First-principles data

Within SevenNet-l3i5 (machine-learned potential), rhombohedral CaMg3O8 (R-3) is found to have a bulk modulus B0 of 104 GPa.

Within PET-MAD-S 1.6 (machine-learned potential), monoclinic Ti8Si5Ge3 (P2/m) is found to have a bulk modulus B0 of 124 GPa.

Experimentally, GaSb (F-43m) has a bulk modulus of 57 GPa (zincblende). Within r²SCAN, zinc-blende gallium antimonide (F-43m) is found to have a bulk modulus B0 of 52 GPa.

Within PBE, Cu3PdN (Pm-3m) is found to have a bulk modulus B0 of 169 GPa.

Within SevenNet-l3i5 (machine-learned potential), rock-salt YAs (Fm-3m) is found to have a bulk modulus B0 of 76 GPa.

Cd3SSe2 (I-4m2) was studied in r²SCAN, where its bulk modulus B0 equals 55 GPa.

Within revPBE, orthorhombic WNb (Cmmm) is found to have a bulk modulus B0 of 235 GPa.

L12 TaIr3 was studied in PET-OMat-S (machine-learned potential), where its bulk modulus B0 equals 308 GPa.

orthorhombic Li2MnF4 (Cmmm) was studied in MACE-MPA-0 (machine-learned potential), where its bulk modulus B0 equals 67 GPa.

Within PBEsol, hexagonal KHfPBr2 (P-6m2) is found to have a bulk modulus B0 of 41 GPa.

ReO3-type molybdenum trioxide (Pm-3m) (keeping the OsO3 lattice) was studied in PBE (remark: doubtful), where its bulk modulus B0 equals 244 GPa.

Hf2Zr2NbN5 (Cm) was studied in PET-OMat-S (machine-learned potential), where its bulk modulus B0 equals 253 GPa.

Within PBEsol, hexagonal HfIrSi (P-62m) is found to have a bulk modulus B0 of 233 GPa.

Within PET-OMat-S (machine-learned potential), cubic MnPtSb (P-43m) is found to have a bulk modulus B0 of 100 GPa.

Within PBEsol, antifluorite Rh2As is found to have a bulk modulus B0 of 213 GPa.

Within PBEsol, monoclinic ScGa2Y3N6 (C2/m) is found to have a bulk modulus B0 of 182 GPa.

tetragonal Ni4AgCuSn2 (P4/mmm) was studied in SevenNet-l3i5 (machine-learned potential) (remark: doubtful: it relaxed to a cell whose proportions differ from the given one's by over 8%), where its bulk modulus B0 equals 139 GPa.

Within PET-OMat-S (machine-learned potential), monoclinic AuRuV2O7 (C2) is found to have a bulk modulus B0 of 91 GPa.

Within MACE-MPA-0 (machine-learned potential), TiPtZn2 (Fm-3m) is found to have a bulk modulus B0 of 140 GPa.

Within r2SCAN+rVV10, hexagonal WMoO4 (P-6m2) is found to have a bulk modulus B0 of 117 GPa.

monoclinic Sc2TaNbO8 (P2) was studied in PBEsol, where its bulk modulus B0 equals 179 GPa.

Within SevenNet-l3i5 (machine-learned potential), rhombohedral GeZrN2 (R-3m) is found to have a bulk modulus B0 of 186 GPa.

Within PET-MAD-S 1.6+D3(BJ) (machine-learned potential), hexagonal InGaS2 (P6_3mc) is found to have a bulk modulus B0 of 35 GPa.

Within PBE, cubic Mo3Ti (Pm-3n) is found to have a bulk modulus B0 of 213 GPa.

orthorhombic Cs2Sn2Br3I3 (Pmmm) was studied in LDA, where its bulk modulus B0 equals 22 GPa.

In the lab, ZnCr2O4 (spinel, Fd-3m) shows a bulk modulus of 183.1 GPa. tetragonal zinc chromite (I4_1/amd) was studied in MACE-MPA-0 (machine-learned potential) (remark: doubtful), where its bulk modulus B0 equals 161 GPa.

Within PBEsol, trigonal InCu2GaO4 (P-3m1) is found to have a bulk modulus B0 of 146 GPa.

trigonal Au3In4Sn2 (P-3m1) (ordered P-3m1 structure with 67% unlike-atom pairs) was studied in PET-OMat-S (machine-learned potential), where its bulk modulus B0 equals 44 GPa.

In the lab, Ga2S3 (Cc) shows a bulk modulus of 47 GPa (powder, high-pressure X-ray diffraction). Ga2S3 (P-3m1) was studied in PBE+D3(BJ), where its bulk modulus B0 equals 46 GPa.

Within PET-MAD-S 1.6 (machine-learned potential), B2 RuHf (Pm-3m) is found to have a bulk modulus B0 of 152 GPa.

Within MACE-MPA-0 (machine-learned potential), Ga3AlS6 (R3) is found to have a bulk modulus B0 of 88 GPa.

rhombohedral CdHgSe2 (R3m) was studied in PBEsol, where its bulk modulus B0 equals 52 GPa.